Simulation summary

As<sub>4</sub>Se<sub>3</sub>Te<sub>3</sub> [Cm, No. 8] ((100) biaxial strain, ε<sub>∥</sub> = -3%, ε<sub>⊥</sub> = 0) was studied in PET-OMAD-S+D3(BJ) (machine-learned potential), where its lowest optical phonon at the zone centre (negative if imaginary) equals 48.46 cm⁻¹. Al<sub>4</sub>Cr [Im-3m, No. 229] was studied in HISS, where its lowest optical phonon at the zone centre (negative if imaginary) equals -36.90 cm⁻¹. RhMo<sub>3</sub> [Pm-3n, No. 223] was studied in PBEsol, where its lowest optical phonon at the zone centre (negative if imaginary) equals 102.5 cm⁻¹. scheelite-type MoCaO<sub>4</sub> was studied in PBEsol, where its lowest optical phonon at the zone centre (negative if imaginary) equals 104.8 cm⁻¹, its mean lattice thermal conductivity at 300 K equals 2.750 W/(m K), its lattice thermal conductivity across the c axis at 300 K equals 2.815 W/(m K), its lattice thermal conductivity along the c axis at 300 K equals 2.619 W/(m K) and its mean lattice thermal conductivity at 300 K with a single isotope of each element equals 2.774 W/(m K). In experiments on it, the thermal conductivity is 3.97 W/(m K) (298 K), the thermal conductivity is 3.95 W/(m K) (in the basal plane, 295 K, quoted from Flournoy and Brixner 1965) and the thermal conductivity is 3.82 W/(m K) (along c, 295 K, quoted from Flournoy and Brixner 1965). Within r2SCAN, SiGeO<sub>4</sub> [P1, No. 1] (+0.5% equibiaxial strain in (100)) is found to have a lowest optical phonon at the zone centre (negative if imaginary) of 64.21 cm⁻¹, a mean electronic relative permittivity of 2.627 and a long-wavelength refractive index (mean over directions) of 1.621. Within PET-OMAD-S (machine-learned potential), CuAg<sub>5</sub> [P4/mmm, No. 123] is found to have a lowest optical phonon at the zone centre (negative if imaginary) of 63.98 cm⁻¹. Within PBEsol, A-type Y<sub>2</sub>O<sub>3</sub> (+1.6% equibiaxial strain in (0001)) is found to have a lowest optical phonon at the zone centre (negative if imaginary) of 140.2 cm⁻¹, a mean electronic relative permittivity of 4.520, a long-wavelength refractive index (mean over directions) of 2.126 and a birefringence (extraordinary less ordinary index) of -0.026. As measured, unstrained Y2O3 (Ia-3) has an electronic permittivity of 3.7 (square of refractive index). As measured, unstrained Y2O3 (bixbyite, Ia-3) has a refractive index of 1.91 (at 589 nm). Within MEAM (force field), NiPt<sub>7</sub> [Fm-3m, No. 225] (-1% equibiaxial strain in (001)) is found to have a lowest optical phonon at the zone centre (negative if imaginary) of 80.29 cm⁻¹.